Compound; Space group; System; observed; Functional; Volume [Å³ per atom]
Sc₂VPO₈; I4̄m2, #119; P = 1.5 GPa; -; LAK; 11
Nb₂CoCu; I4/mmm, #139; [110] axis strained uniaxially by +3%; -; MACE-MPA-0 (machine-learned potential); 15
CoNi₂InSb; P6̄m2, #187; [11̄00] axis strained uniaxially by -1.5%; -; PBEsol; 15
Br; Pbcm; -; Br (Cmce): volume 32.99 Å³/atom (170 K, diffraction); rVV10; 31